Calculated properties

| formula | space group | system | experiment | theory | calculated E$_{gap}$ [eV] |
|---|---|---|---|---|---|
| SnI$_2$O$_6$F$_2$ | P2$_1$, #4 | isolated sheet, 2 layers | bulk SnI2O6F2 (P21): band gap = 4.08 eV | HISS | 5.59 |
| Y$_3$AsS$_2$ | P$\bar{3}$m1, #164 | - | - | HSE06 hybrid DFT | 0.00 |